Calculated properties

According to r2SCAN, Fe₂Ge₂Lu (Pbcm, No. 57) has a volume of 15.2 Å³ per atom.
According to r²SCAN+rVV10, S₆Ta₂V (Cm, No. 8) has a volume of 19.2 Å³ per atom.
At the PBE level, U4Os7Si6 (Im-3m) shows a volume of 16.3 Å³ per atom.
At the r2SCAN level, Ho3Mg3CuAu2H3 (P-62m) shows a volume of 16.5 Å³ per atom.
At the PBE level, F₅OPbV (I4, No. 79) shows a volume of 20.1 Å³ per atom.
According to r2SCAN, H₄Na₂Zn (Pmn2₁, No. 31) has a volume of 14.3 Å³ per atom.
According to PBE, HfRuSi (P-62m) has a volume of 15.8 Å³ per atom.
According to r2SCAN, SSeSn (P3m1, No. 156) has a volume of 26.1 Å³ per atom.
According to PBE, S₆Ta₂Ti (P-31m, No. 162) has a volume of 22.5 Å³ per atom.
According to r²SCAN+U, BiCrO3 (C2) has a volume of 14.8 Å³ per atom. When BiCrO3 (C2/c) is measured, the volume is 11.79 Å³/atom (130 K, diffraction).
According to PBE, BO₆Tm₃ (R-3, No. 148) has a volume of 12.3 Å³ per atom.
At the PBE level, As₂Co₂La (I4/mmm, No. 139) shows a volume of 17.4 Å³ per atom. When it is measured, the volume is 17.21 Å³/atom (298 K, diffraction).
According to r²SCANh, AlO₆Sc₃ (Ia-3, No. 206) has a volume of 11.0 Å³ per atom.
According to PBE, InMgTb (P-62m, No. 189) has a volume of 25.8 Å³ per atom.
According to r2SCAN, KAgS (Cmcm) has a volume of 26.7 Å³ per atom.
At the r2SCAN level, AuGaTi (P6₃/mmc, No. 194) shows a volume of 16.4 Å³ per atom.
At the r²SCAN+U level, CoO (cobalt(II) oxide) (R3m, No. 160) shows a volume of 11.1 Å³ per atom. Measurements on CoO (Fm-3m) find a volume of 9.65 Å³/atom (diffraction).
At the HSE06 level, Sr₂MgSi₂O₇ (strontium magnesium disilicate) (P2₁/c, No. 14) shows a volume of 13.7 Å³ per atom. Experiment gives Sr2MgSi2O7 (P-421m) a volume of 13.81 Å³/atom (293 K, diffraction).
According to r2SCAN, AsKSn (P6₃mc, No. 186) has a volume of 31.7 Å³ per atom. Experiment gives AsKSn (P63mc) a volume of 31.13 Å³/atom (diffraction).
At the r²SCAN+U level, Ag₂MoO₆Se (P6₃, No. 173) shows a volume of 14.5 Å³ per atom.
According to r2SCAN, GeNi₆S₂ (I4mm, No. 107) has a volume of 12.3 Å³ per atom.
According to r2SCAN, Ca₄F₄MgSe₃ (R-3m, No. 166) has a volume of 18.7 Å³ per atom.
At the PBE level, SiB2O5 (C2) shows a volume of 23.8 Å³ per atom.
At the r²SCAN+rVV10 level, AgBi₂ClSe₃ (P2₁/m, No. 11) shows a volume of 25.4 Å³ per atom. Measurements on AgBi2ClSe3 (P21/m) find a volume of 25.25 Å³/atom (diffraction).
According to r²SCAN+D4, As₂Se₂Te (P1, No. 1) has a volume of 30.4 Å³ per atom.
At the r2SCAN level, ReF4 (C2/m) (no spin) shows a volume of 15.9 Å³ per atom.
At the r2SCAN level, Ca₃Mg (Pm-3m, No. 221) shows a volume of 36.8 Å³ per atom.
According to r2SCAN, Zr4CdGa2 (Cmmm) has a volume of 19.9 Å³ per atom.
According to r²SCAN+U, O₁₃Pb₃Tc₂W₂ (Fmm2, No. 42) has a volume of 12.8 Å³ per atom.
According to r2SCAN, F₆FeZr (R-3, No. 148) has a volume of 15.4 Å³ per atom.
At the r2SCAN level, GeIrNiZn₂ (P3m1, No. 156) shows a volume of 14.7 Å³ per atom.
According to PBE, CaCdPb (P-62m, No. 189) has a volume of 28.7 Å³ per atom.